Formula, Symmetry, Case, Functional, Volume [Å3/atom], experiment
Th₄C₃N, "Pm3̄m, No. 221", -, r2SCAN, 18.9, -
CsRh₂P₂, "I4/mmm, No. 139", -, PBE, 22.7, -
Ba3Sb2O3, R-3, -, r2SCAN, 32.0, -
LuYPt₂, "Fm3̄m, No. 225", spin polarisation off, r2SCAN, 20.4, -
HoThAl₄, "Immm, No. 71", -, r2SCAN, 21.7, -
Ba₂Pd₂In, "C2/c, No. 15", -, r2SCAN, 28.3, -
HoNiSb, F-43m, -, r2SCAN, 20.7, volume = 20.74 Å³/atom (diffraction)
KIr₃B₂, "P6/mmm, No. 191", spin polarisation off, r2SCAN, 13.6, -
CaO2, I4/mmm, -, r²SCAN+rVV10, 11.8, -
BaDy2NiO5, Immm, -, r2SCAN, 13.6, volume = 13.75 Å³/atom (diffraction)
CaCu5-type ThNi₅, -, -, r2SCAN, 13.7, volume = 14.02 Å³/atom (diffraction)
SrPb(OH)₄, "P2, No. 3", -, r²SCAN+rVV10, 12.0, -
PdPtSi, "C2/m, No. 12", -, PBEsol, 15.2, -
Sc₃Si₅, "P6̄2m, No. 189", -, r2SCAN, 16.7, -
Y₃Ni₂PdTl₃, "P6̄2m, No. 189", -, r2SCAN, 21.1, -
SrLa₃Ga₄Al₂, "Amm2, No. 38", -, r2SCAN, 26.6, -
Na₂MgZnH₆, "P2₁/c, No. 14", -, r2SCAN, 10.2, -
CsCu2S2, I4/mmm, -, PBE, 22.1, -
CeThN₂BrCl, "P4mm, No. 99", -, r2SCAN, 20.0, -
half-Heusler NbIrGe, -, -, r2SCAN, 17.9, NbIrGe (Pnma): volume = 15.52 Å³/atom (diffraction)
α′-gallium sesquisulfide, "Cc, No. 9", -, r²SCAN+rVV10, 21.4, "volume = 21.34 Å³/atom (294 K, diffraction)"
Rb₂Ac₂Bi₂O, "I4/mmm, No. 139", -, r²SCAN+rVV10, 37.8, -
Dy₂Ni₂Al, "Immm, No. 71", -, r2SCAN, 18.4, -
MgRhF₆, "R3̄, No. 148", -, r2SCAN, 12.2, -
ScTe₅, "Cmcm, No. 63", -, r²SCAN+rVV10, 33.6, -
molybdenum(VI) oxide, "R3c, No. 161", -, r²SCAN+rVV10, 12.8, MoO3 (Pnma): volume = 12.69 Å³/atom (diffraction)
lanthanum oxysulfate, "C2/c, No. 15", -, r2SCAN, 13.8, -
FrGaF₄, "I4₁/a, No. 88", -, r2SCAN, 21.5, -
MgAl2S4, Fd-3m, -, PBEsol, 18.7, MgAl2S4 (Pnma): volume = 19.10 Å³/atom (diffraction)
Rh₈Sn₁₃Te₁₂, "R3̄, No. 148", -, r²SCAN+rVV10, 25.0, -
Tm₂Cu₂In, "P4/mbm, No. 127", -, r2SCAN, 20.1, -
Cu₂HgS₂, "C2/m, No. 12", -, r2SCAN, 19.0, -